- UAsS (space group I4/mmm): r2SCAN elastic constant C13 43.50 GPa, elastic constant C33 154.9 GPa, elastic constant C44 53.05 GPa, largest spin moment on one atom 2.359 μB, Poisson's ratio (Hill average) 0.230, longitudinal speed of sound in a polycrystal 4.306 km/s [experimental value: UAsS (P4/nmm): ordered moment 1.24 μB (for U, 4 K, neutron powder diffraction)]
- La2VAlO6 (space group P4/mmm): PBEsol elastic constant C13 130.9 GPa, elastic constant C33 374.9 GPa, elastic constant C44 103.5 GPa, largest spin moment on one atom 1.379 μB, Poisson's ratio (Hill average) 0.271, longitudinal speed of sound in a polycrystal 7.257 km/s
- BaAgAl2 (space group R-3m): HSE06 elastic constant C13 14.39 GPa, elastic constant C33 70.96 GPa, elastic constant C44 16.90 GPa, Poisson's ratio (Hill average) 0.254, longitudinal speed of sound in a polycrystal 4.077 km/s, transverse speed of sound in a polycrystal 2.340 km/s
- BaCuPSe4 (space group I-4): r2SCAN elastic constant C13 25.43 GPa, elastic constant C33 26.77 GPa, elastic constant C44 11.91 GPa, Poisson's ratio (Hill average) 0.342, longitudinal speed of sound in a polycrystal 3.138 km/s, transverse speed of sound in a polycrystal 1.538 km/s
- BeNi2Si (space group P4/mmm): r2SCAN elastic constant C13 177.6 GPa, elastic constant C33 288.8 GPa, elastic constant C44 134.6 GPa, Poisson's ratio (Hill average) 0.353
- SiBr3 (space group R-3): vdW-DF2 elastic constant C13 4.33 GPa, elastic constant C33 23.24 GPa, elastic constant C44 2.63 GPa, Poisson's ratio (Hill average) 0.301
- Ni3Sb (space group I4/mmm): HSE06 elastic constant C13 183.5 GPa, elastic constant C33 208.1 GPa, elastic constant C44 87.64 GPa, Poisson's ratio (Hill average) 0.394, longitudinal speed of sound in a polycrystal 4.966 km/s, transverse speed of sound in a polycrystal 2.080 km/s
- KSnS2 (space group R-3m): PBEsol elastic constant C13 30.06 GPa, elastic constant C33 71.60 GPa, elastic constant C44 25.29 GPa, Poisson's ratio (Hill average) 0.323, longitudinal speed of sound in a polycrystal 4.071 km/s, transverse speed of sound in a polycrystal 2.083 km/s
- Be3Zn3S4Te2 (space group P3m1): PBEsol elastic constant C13 37.01 GPa, elastic constant C33 154.2 GPa, elastic constant C44 33.10 GPa, Poisson's ratio (Hill average) 0.272, longitudinal speed of sound in a polycrystal 5.372 km/s, transverse speed of sound in a polycrystal 3.007 km/s
- Ca3PbSe4 (space group P4/mmm): vdW-DF-cx elastic constant C13 16.00 GPa, elastic constant C33 124.2 GPa, elastic constant C44 21.87 GPa, Poisson's ratio (Hill average) 0.242, longitudinal speed of sound in a polycrystal 4.382 km/s, transverse speed of sound in a polycrystal 2.557 km/s
- LuZrN2 (space group P4/mmm): PBEsol elastic constant C13 93.63 GPa, elastic constant C33 502.7 GPa, elastic constant C44 153.6 GPa, Poisson's ratio (Hill average) 0.203, longitudinal speed of sound in a polycrystal 6.782 km/s, transverse speed of sound in a polycrystal 4.141 km/s
- GaSiP (space group R3m): PBEsol elastic constant C13 37.07 GPa, elastic constant C33 193.0 GPa, elastic constant C44 46.28 GPa, Poisson's ratio (Hill average) 0.236, Vickers hardness (empirical estimate) 8.352 GPa, longitudinal speed of sound in a polycrystal 6.716 km/s
- Kr (space group P63/mmc): rVV10 elastic constant C13 2.77 GPa, elastic constant C33 11.16 GPa, elastic constant C44 2.41 GPa, Poisson's ratio (Hill average) 0.284
- Zn4SSe2Te (space group P-4m2): PBEsol elastic constant C13 52.37 GPa, elastic constant C33 86.29 GPa, elastic constant C44 37.89 GPa, Poisson's ratio (Hill average) 0.308, longitudinal speed of sound in a polycrystal 4.411 km/s, transverse speed of sound in a polycrystal 2.324 km/s
- SrNiO3 (space group P63mc): PBEsol elastic constant C13 26.07 GPa, elastic constant C33 206.8 GPa, elastic constant C44 2.79 GPa, Poisson's ratio (Hill average) 0.368
- KLuTe2 (space group R-3m): BEEF-vdW elastic constant C13 16.75 GPa, elastic constant C33 48.63 GPa, elastic constant C44 19.29 GPa, Poisson's ratio (Hill average) 0.236, longitudinal speed of sound in a polycrystal 3.134 km/s, transverse speed of sound in a polycrystal 1.843 km/s
- MgAg2HfSe4 (space group I-4): PBEsol elastic constant C13 48.95 GPa, elastic constant C33 63.21 GPa, elastic constant C44 11.59 GPa, Poisson's ratio (Hill average) 0.414, longitudinal speed of sound in a polycrystal 3.384 km/s, transverse speed of sound in a polycrystal 1.296 km/s
- Nb2VW (space group P4/mmm): r2SCAN elastic constant C13 161.3 GPa, elastic constant C33 295.9 GPa, elastic constant C44 10.54 GPa, Poisson's ratio (Hill average) 0.440, longitudinal speed of sound in a polycrystal 4.737 km/s, transverse speed of sound in a polycrystal 1.554 km/s
- YSb2O4Cl (space group P4/mmm): r2SCAN elastic constant C13 34.01 GPa, elastic constant C33 98.49 GPa, elastic constant C44 26.27 GPa, Poisson's ratio (Hill average) 0.269, longitudinal speed of sound in a polycrystal 5.045 km/s, transverse speed of sound in a polycrystal 2.836 km/s
- FePt4Zn (space group P4/mmm): r2SCAN elastic constant C13 190.8 GPa, elastic constant C33 290.3 GPa, elastic constant C44 88.39 GPa, largest spin moment on one atom 3.377 μB, orbital moment of the most magnetic element 0.045 μB, Poisson's ratio (Hill average) 0.352
- Rb2TeCl4I2 (space group I4/m): r2SCAN elastic constant C13 7.43 GPa, elastic constant C33 16.91 GPa, elastic constant C44 5.31 GPa, Poisson's ratio (Hill average) 0.289, longitudinal speed of sound in a polycrystal 2.113 km/s, transverse speed of sound in a polycrystal 1.152 km/s
- TaP (space group P63/mmc): PBEsol elastic constant C13 32.86 GPa, elastic constant C33 454.2 GPa, elastic constant C44 25.97 GPa, Poisson's ratio (Hill average) 0.394
- MnCu14Ge (space group P4/mmm): PBEsol elastic constant C13 142.5 GPa, elastic constant C33 191.5 GPa, elastic constant C44 82.53 GPa, largest spin moment on one atom 3.630 μB, Poisson's ratio (Hill average) 0.357, longitudinal speed of sound in a polycrystal 4.996 km/s
- Ta2WAl (space group P4/mmm): optPBE-vdW elastic constant C13 143.5 GPa, elastic constant C33 297.8 GPa, elastic constant C44 101.6 GPa, Poisson's ratio (Hill average) 0.313, longitudinal speed of sound in a polycrystal 4.674 km/s, transverse speed of sound in a polycrystal 2.437 km/s